Computed values

tetragonal CeC2 (space group I4/mmm) was studied in GGA-PBEsol, where its unit cell dimension a equals 3.706 Å and its c-axis length equals 6.252 Å. Experimentally, it has a = 3.878, c = 6.488 Å (diffraction). rock-salt AgF (space group Fm-3m) was studied in BEEF-vdW, where its unit cell dimension a equals 5.101 Å. When AgF (Fm-3m) is measured, a = 4.92 Å (rocksalt, 298 K). Zn4Si2O7(OH)2·H2O (space group Imm2) was studied in GGA-PBEsol, where its unit cell dimension a equals 8.419 Å, its lattice parameter b equals 10.747 Å and its c-axis length equals 5.061 Å. Measurements on Zn4Si2O7(OH)2·H2O (Imm2) find a = 8.366, b = 10.714, c = 5.113 Å (70 K, diffraction, on the paper's own axes). Within GGA-PBEsol, HgCdSBr (space group Cmmm) is found to have a unit cell dimension a of 9.566 Å, a lattice parameter b of 16.546 Å and a c-axis length of 5.387 Å.